Computed values

Measurements on Si (Fd-3m) find a shear modulus of 66.6 GPa (isotropic aggregate from single-crystal data), a Young's modulus of 163 GPa (single crystal, listed for {111} crack plane), a C11 of 166 GPa (diamond, single crystal, pure), a C12 of 65 GPa (298 K), a C44 of 79.62 GPa (diamond, 298 K, p-type, 410 ohm cm, ultrasound) and a Poisson's ratio of 0.27 (single crystal, in (100) plane). Calculations on Si-I with GFN1-xTB (tight binding) yield a G_Hill of 46.79 GPa, a Young's modulus E in the Hill approximation of 118.4 GPa, an elastic stiffness c11 of 129.1 GPa, an elastic stiffness c12 of 61.46 GPa, an elastic stiffness c44 of 58.17 GPa and a Poisson's ratio (Voigt–Reuss–Hill average) of 0.265.
With PET-MAD-S 1.6 (machine-learned potential), we obtain for S₂SeSn₃ (P3̄m1, #164) (using the Pb₃S₂Se cell parameters) a G_Hill of 23.80 GPa, a Young's modulus E in the Hill approximation of 59.26 GPa, an elastic stiffness c11 of 69.02 GPa, an elastic stiffness c12 of 21.37 GPa, an elastic stiffness c13 of 26.31 GPa and an elastic stiffness c33 of 62.37 GPa.
Experimentally, unstrained Mg2Ge (Fm-3m) has a shear modulus of 46.9 GPa (single crystal, isotropic average of measured single-crystal elastic constants), a C44 of 47 GPa (single crystal, 298 K, adiabatic) and a Debye temperature of 492 K (single crystal, from elastic constants). With r2SCAN, we obtain for antifluorite Mg2Ge (Fm-3m) (on the lattice of Mg2Si) a G_Hill of 51.10 GPa, a Young's modulus E in the Hill approximation of 119.4 GPa, an elastic stiffness c44 of 50.37 GPa, a v_t (polycrystal) of 4.020 km/s and an elastic-constant Debye temperature T_D of 475.6 K.
As measured, Sb2Te3 (R-3m) has a shear modulus of 18 GPa (polycrystal, 300 K, resonant ultrasound) and a Young's modulus of 45 GPa (polycrystal, 300 K, resonant ultrasound). Calculations on Sb₂Te₃ (R3̄m, #166) with PBE+D3(BJ) yield a G_Hill of 25.80 GPa, a Young's modulus E in the Hill approximation of 63.95 GPa, an elastic stiffness c11 of 81.43 GPa, an elastic stiffness c12 of 20.05 GPa, an elastic stiffness c13 of 28.67 GPa and an elastic stiffness c33 of 53.92 GPa.
With MACE-MPA-0+D3(BJ) (machine-learned potential), we obtain for Cs₂PbSe₃ (C2/m, #12) a G_Hill of 5.60 GPa, a Young's modulus E in the Hill approximation of 14.91 GPa, a Poisson's ratio (Voigt–Reuss–Hill average) of 0.331, a polycrystalline longitudinal elastic wave velocity v_l of 2.123 km/s, a v_t (polycrystal) of 1.067 km/s and an elastic-constant Debye temperature T_D of 104.2 K.
With PBEsol, we obtain for Al₂BaO₆Zr (P4/mmm, #123) a G_Hill of 132.0 GPa, a Young's modulus E in the Hill approximation of 324.8 GPa, an elastic stiffness c11 of 342.4 GPa, an elastic stiffness c12 of 164.3 GPa and an elastic stiffness c13 of 110.9 GPa.
Calculations on HgLi₂SiTe₄ (I4̄2m, #121) with PBEsol yield a G_Hill of 10.02 GPa, a Young's modulus E in the Hill approximation of 26.99 GPa, an elastic stiffness c11 of 42.97 GPa, an elastic stiffness c12 of 28.96 GPa and an elastic stiffness c13 of 22.61 GPa.
With SevenNet-0 (machine-learned potential), we obtain for Al₄IrNi₂Ru (R3̄m, #166) a G_Hill of 40.92 GPa, a Young's modulus E in the Hill approximation of 115.1 GPa, an elastic stiffness c11 of 272.5 GPa, an elastic stiffness c12 of 175.3 GPa, an elastic stiffness c13 of 164.3 GPa and an elastic stiffness c33 of 290.9 GPa.
In the lab, InN (P63mc) shows a Vickers hardness of 11.2 GPa. With PBE, we obtain for zinc-blende InN a G_Hill of 51.32 GPa, a Young's modulus E in the Hill approximation of 134.7 GPa, an energy difference ΔE with respect to the wurtzite phase of 9.95 meV atom⁻¹, a Poisson's ratio (Voigt–Reuss–Hill average) of 0.313, a Vickers hardness (empirical model) of 7.749 GPa and a polycrystalline longitudinal elastic wave velocity v_l of 5.361 km/s.
Calculations on Al₂NP (P4/mmm, #123) with PET-MAD-S 1.6 (machine-learned potential) yield a G_Hill of 112.3 GPa, a Young's modulus E in the Hill approximation of 273.6 GPa, an elastic stiffness c11 of 314.9 GPa, an elastic stiffness c12 of 75.62 GPa, an elastic stiffness c13 of 89.12 GPa and an elastic stiffness c33 of 320.4 GPa.
In the lab, BN (hexagonal, P63/mmc) shows a Young's modulus of 85.91 GPa (ceramic, 296 K, hot-pressed, anisotropic, parallel direction). In the lab, BN (zincblende, F-43m) shows a shear modulus of 399 GPa (single crystal, Brillouin scattering). Calculations on w-BN (P6₃mc, #186) with LDA yield a G_Hill of 402.6 GPa, a Young's modulus E in the Hill approximation of 905.5 GPa, an elastic stiffness c11 of 985.4 GPa, an elastic stiffness c12 of 147.2 GPa and an elastic stiffness c13 of 65.48 GPa.
Calculations on L12 Pt3Ga (Pm-3m) with PET-MAD-S 1.6 (machine-learned potential) yield a G_Hill of 67.67 GPa, a Young's modulus E in the Hill approximation of 183.7 GPa, an elastic stiffness c11 of 277.7 GPa, an elastic stiffness c12 of 182.2 GPa, an elastic stiffness c44 of 85.45 GPa and a Poisson's ratio (Voigt–Reuss–Hill average) of 0.357.
Calculations on AsGa₇P₆ (R3m, #160) with GFN1-xTB (tight binding) yield a G_Hill of 37.81 GPa, a Young's modulus E in the Hill approximation of 95.44 GPa, an elastic stiffness c11 of 123.3 GPa, an elastic stiffness c12 of 42.21 GPa, an elastic stiffness c13 of 34.53 GPa and an elastic stiffness c33 of 132.0 GPa.
With MACE-MPA-0+D3(BJ) (machine-learned potential), we obtain for Ga2Al3Sb2As3 (Cm) a G_Hill of 29.56 GPa and a Young's modulus E in the Hill approximation of 77.44 GPa.
As measured, As2CdSn (I-42d) has a Young's modulus of 75 GPa and a transverse speed of sound of 2.06 km/s. Calculations on As₂CdSn (P4̄m2, #115) with revPBE yield a G_Hill of 21.25 GPa, a Young's modulus E in the Hill approximation of 55.41 GPa, a total energy with respect to the I4̄2d structure of 27.62 meV atom⁻¹, a Poisson's ratio (Voigt–Reuss–Hill average) of 0.304, a polycrystalline longitudinal elastic wave velocity v_l of 3.822 km/s and a v_t (polycrystal) of 2.029 km/s.
Calculations on C₃Si (P4̄m2, #115) with rev-vdW-DF2 yield a G_Hill of 265.9 GPa, a Young's modulus E in the Hill approximation of 604.0 GPa, an elastic stiffness c11 of 639.0 GPa, an elastic stiffness c12 of 19.12 GPa and an elastic stiffness c13 of 130.2 GPa.
Calculations on Hg3ZnS2Se2 (I4/mmm) with PET-OMAD-S (machine-learned potential) yield a G_Hill of 26.60 GPa, a Young's modulus E in the Hill approximation of 71.20 GPa, an elastic stiffness c11 of 119.4 GPa, an elastic stiffness c12 of 57.35 GPa, an elastic stiffness c13 of 48.08 GPa and an elastic stiffness c33 of 115.1 GPa.
With GFN1-xTB (tight binding), we obtain for SiGe (Pmc21) a G_Hill of 40.18 GPa and a Young's modulus E in the Hill approximation of 102.8 GPa.
With MACE-MPA-0 (machine-learned potential), we obtain for ordered In₀.₆Ga₀.₄ (C2/m, #12) (remark: doubtful) a G_Hill of 4.11 GPa, a Young's modulus E in the Hill approximation of 11.92 GPa, a Poisson's ratio (Voigt–Reuss–Hill average) of 0.451, a polycrystalline longitudinal elastic wave velocity v_l of 2.615 km/s, a v_t (polycrystal) of 0.783 km/s and an elastic-constant Debye temperature T_D of 92.13 K.
Measurements on Fe (Im-3m) find a shear modulus of 83 GPa (bcc), a Young's modulus of 207 GPa (ingot iron), a Poisson's ratio of 0.28 (welded), a longitudinal speed of sound of 5.85 km/s (plate (bulk) velocity) and a transverse speed of sound of 3224 m/s (293 K). Calculations on bcc Fe (Im-3m) (started as Fmmm) with MEAM (force field) yield a G_Hill of 86.81 GPa, a Young's modulus E in the Hill approximation of 223.2 GPa, an energy relative to hcp of -29.29 meV atom⁻¹, a Poisson's ratio (Voigt–Reuss–Hill average) of 0.285, a polycrystalline longitudinal elastic wave velocity v_l of 6.051 km/s and a v_t (polycrystal) of 3.315 km/s.
With SevenNet-0 (machine-learned potential), we obtain for Hf₂Sb₂Ta₃Zr (Pm, #6) a G_Hill of 42.17 GPa and a Young's modulus E in the Hill approximation of 115.3 GPa.
Calculations on AlAsBiGa (I2₁2₁2₁, #24) (using the GaAlAsSb cell parameters) with r2SCAN yield a G_Hill of 35.62 GPa, a Young's modulus E in the Hill approximation of 91.20 GPa, a Poisson's ratio (Voigt–Reuss–Hill average) of 0.280, a polycrystalline longitudinal elastic wave velocity v_l of 4.367 km/s and a v_t (polycrystal) of 2.414 km/s.
Calculations on Fe₅Mn₃ (Cmm2, #35) with MEAM (force field) yield a G_Hill of 69.56 GPa, a Young's modulus E in the Hill approximation of 182.2 GPa, a Poisson's ratio (Voigt–Reuss–Hill average) of 0.309, a polycrystalline longitudinal elastic wave velocity v_l of 5.718 km/s, a v_t (polycrystal) of 3.003 km/s and an elastic-constant Debye temperature T_D of 437.4 K.
With MACE-MPA-0 (machine-learned potential), we obtain for AgNaSe (P4/nmm, #129) a G_Hill of 14.81 GPa, a Young's modulus E in the Hill approximation of 38.53 GPa, an elastic stiffness c11 of 61.45 GPa, an elastic stiffness c12 of 10.74 GPa, an elastic stiffness c13 of 23.37 GPa and an elastic stiffness c33 of 52.27 GPa.